Q: What does HSE06 give for tetragonal NiP2Si (P-4m2) ((001) in-plane biaxial strain of +1%)?
A: The density of electronic states g(E) within roughly 0.2 eV on either side of the Fermi level is 0.255 states/eV per atom and the mean Fermi velocity ⟨vF⟩ is 7.654 10⁵ m/s.

Q: What does SCAN give for rhombohedral HfInSe2 (R-3m) (remark: doubtful: it includes the strain energy of another functional's geometry)?
A: The formation energy per atom is -1.03 eV/atom.

Task: estimate the HSE12s result for trigonal In3Pt2 (P-3m1).
Answer: density of electronic states g(E) within roughly 0.2 eV on either side of the Fermi level 0.199 states/eV per atom

Q: What does PBEsol give for KCu2PO4 (I-42m)?
A: The electron band mass is 0.42 mₑ.

Task: estimate the PBEsol result for rhombohedral B2GaLuO6 (R-3).
Answer: mean atomic volume 9.9 Å3/atom

Task: estimate the evGW0@PBEsol result for monoclinic C2H4N4 (P2_1/c).
Answer: calculated min. direct gap 7.656 eV

Task: estimate the r2SCAN result for tetragonal CoNb6 (I4/mmm).
Answer: cell parameter a 3.249 angstrom, length of lattice vector c 22.32 angstrom, density 8.690 g/cc, average nearest-neighbour interatomic distance 2.770 angstrom, shortest Co nearest-neighbour distance 2.713 angstrom and d_max from Co to its first coordination shell 2.713 angstrom

Q: What does LDA (VWN) give for rhombohedral FeMn (R-3m) (remark: not the ground state; doubtful)?
A: The density of electronic states g(E) within roughly 0.2 eV on either side of the Fermi level is 1.656 states/eV per atom and the mean Fermi velocity ⟨vF⟩ is 3.103 10⁵ m/s.

Q: What does r2SCAN give for orthorhombic MoTa4Zr (Amm2)?
A: The d_max from Ta to its first coordination shell is 3.498 angstrom.

Q: What does PET-OMat-S (machine-learned potential) give for orthorhombic Ga4InSb5 (Imm2)?
A: The formation energy per atom is -0.13 eV/atom.

Task: estimate the HSE06 result for A15 Nb3Pt ((110) in-plane biaxial strain of -3%).
Answer: mean atomic volume 16.6 Å3/atom
When unstrained Nb3Pt (Pm-3n) is measured, the volume is 17.16 Å³/atom (diffraction).

Task: estimate the r2SCAN result for a nanosheet of Hf4Se10Zr (in-plane εxx = εyy = +1.5%).
Answer: average nearest-neighbour interatomic distance 2.688 angstrom, thickness between the outermost atoms 3.062 angstrom, shortest Zr nearest-neighbour distance 2.709 angstrom and d_max from Zr to its first coordination shell 2.710 angstrom

Q: What does r2SCAN give for orthorhombic NiSSi (Pca2_1)?
A: The mean atomic volume is 13.9 Å3/atom.

Q: What does r2SCAN give for triclinic CdPbSe4Sn2 (P-1)?
A: The density is 6.779 g/cc, the average nearest-neighbour interatomic distance is 2.946 angstrom, the cell parameter a is 8.447 angstrom, the b lattice parameter is 8.450 angstrom and the length of lattice vector c is 8.450 angstrom.

Q: What does PET-MAD-S 1.6 (machine-learned potential) give for orthorhombic NbPb4Rh6Ti (Cmmm) (remark: doubtful: it relaxed to a cell whose proportions differ from the given one's by over 8%; without LO-TO splitting)?
A: The maximum zone-center phonon frequency (no LO-TO splitting) is 291 cm⁻¹.

Task: estimate the r2SCAN result for trigonal CrMo2N4Ta (P-3m1).
Answer: elastic constant C33 781.4 GPa, elastic constant C44 229.1 GPa, Poisson's ratio (Voigt–Reuss–Hill average) 0.242, polycrystalline longitudinal sound velocity 8.014 km/s, transverse sound velocity vt of the polycrystalline aggregate 4.673 km/s and elastic Debye temperature θD 722.7 K